Al6P2NAs3 (P31m) / GFN1-xTB (tight binding) / lowest optical phonon at the zone centre (negative if imaginary) 68.97 cm⁻¹
rutile CoF₂ / GGA-PBE / largest spin moment on one atom 2.631 μB; vs observed: ordered moment = 2.57 μB (rutile, powder, for Co, neutron diffraction)
SnNiHf (#216), fixed HfPdSn cell / DFT-LDA (remark: without LO-TO splitting) / highest zone-center phonon 186 cm⁻¹
Ni₅PtFeMn (#71), uniaxial strain ∥ [001]: +2% / r²SCAN / magnetic moment 1.3 μB per atom
ordered CsPbCl₁.₅I₁.₅ (#25), at 0.5 gigapascals / GGA-PBEsol / electron effective mass 0.25 electron masses
Sc₃B₅N₈ (#5) / PET-OMat-S (machine-learned potential) (remark: without LO-TO splitting) / highest zone-center phonon 1255 cm⁻¹
CdZnGe2O6 (R3) / MACE-MPA-0 (machine-learned potential) / lowest optical phonon at the zone centre (negative if imaginary) 85.40 cm⁻¹
V3Cr3B (Fd-3m) / GGA-PBE / magnetic moment 0.0 μB per atom
ZrHfO4 (P-4m2), +1% biaxial strain in the (001) plane / PET-MAD-S 1.6 (machine-learned potential) / volume 11 Å³ per atom
TiCrCN (#8), (001) plane strained biaxially by +0.75% / r2SCAN+rVV10 / density of states within about 0.4 eV of the Fermi level 0.150 states/eV per atom / largest spin moment on one atom 2.318 μB
ordered MoS₀.₅Se₁.₅, sheet, biaxially strained in plane by -1.5% / r²SCAN / electron effective mass 0.60 electron masses
cubic SnCaO₃ / GGA-PBE (remark: doubtful) / hole mass (harmonic mean over directions) 1.040 m_e
ReMoS₂Te₂ (#44), (001)-plane biaxial strain: +2.4%, cell clamped out of plane / PET-OMAD-S (machine-learned potential) / energy relative to the unstrained cell 10.98 meV/atom / mean in-plane stress, positive in tension 3.233 GPa
ordered ZnSn₀.₅Ge₀.₅O₃ (#146) / GGA-PBE / density 6.235 g/cm³ / mean distance to the nearest neighbour 1.974 Å / lattice constant a 5.227 Å / lattice constant c 14.12 Å / mean distance from the Zn site to its first shell of neighbours 2.121 Å
HfS₂, sheet, uniaxially strained in-plane by +0.75%, normal to a shortest lattice vector / GGA-PBE / energy relative to the unstrained cell 0.526 meV/atom / uniaxial stress, positive in tension 0.586 N/m
Ni₃Pd₃Rb₄S₈ (#5), (001)-plane biaxial strain: +2%, cell clamped out of plane / GGA-PBE (remark: doubtful) / hole mass (harmonic mean over directions) 3.616 m_e
ZrTaTe4 (P-3m1), +1.5% uniaxial strain along [11-20] / DFT-LDA / calculated band gap 0.0 eV
HgCd₂S₃ (#156) / GW (G0W0@PBE) / calculated band gap 0.7 eV
Sr3Te2O9 (R-3c) / DFT-LDA / calculated smallest direct gap 2.282 eV
Cu₂O (#224) / GGA-PBE / calculated band gap 0.6 eV; vs observed: band gap = 2.0 eV (cuprite)
Pb₃Ru₄Si (#146) / GGA-PBE (remark: doubtful: it includes the strain energy of another functional's geometry) / formation energy 0.4 eV per atom
Al₂GaP₂As (#44) / GGA-PBE / bulk modulus 75 GPa
Ga₂NiLa (#65), (001) plane strained biaxially by +2.25% / GGA-PBE / calculated band gap 0.0 eV
Bi3AlO6 (R3) / DFT-LDA / hole mass (harmonic mean over directions) 1.543 m_e
Sn₄Pt₄YLa (#99) / GGA-PBEsol / density of states at the Fermi level 0.581 states/eV per atom
In₂AsBr (#187) / DFT-LDA (remark: doubtful: the gap is so narrow that the bands may be inverted) / electron effective mass 0.47 electron masses
AlGa₂As₃ (#44), uniaxial strain ∥ [010]: +3% / PBE+D4 / energy relative to the unstrained cell 6.600 meV/atom / uniaxial stress, positive in tension 3.052 GPa
AlNiY (#189) / GGA-PBE / density of states within about 0.2 eV of the Fermi level 0.768 states/eV per atom
Cu₃Ge (#187), (0001) plane strained biaxially by +0.75% / GGA-PBEsol / lattice constant a 2.711 Å / lattice constant c 8.146 Å / density 8.431 g/cm³ / mean distance to the nearest neighbour 2.545 Å / shortest distance from Cu to its first shell of neighbours 2.521 Å / longest distance from Cu to its first shell of neighbours 2.711 Å
ordered Cu₃Sn₀.₅Si₀.₂₅Ge₀.₂₅ (#42), (010)-plane biaxial strain: -3%, cell clamped out of plane / GGA-PBE / mean distance to the nearest neighbour 2.539 Å / shortest distance from Ge to its first shell of neighbours 2.554 Å / longest distance from Ge to its first shell of neighbours 2.779 Å
In₃AgNi₂ (#65) / r²SCAN / density of states within about 0.2 eV of the Fermi level 0.492 states/eV per atom
AlSc2N3 (I4/mmm) / GGA-PBE / shear modulus (Hill average) 154.7 GPa / Young's modulus (Hill average) 369.9 GPa / elastic constant C11 419.3 GPa / elastic constant C12 53.16 GPa / elastic constant C13 126.7 GPa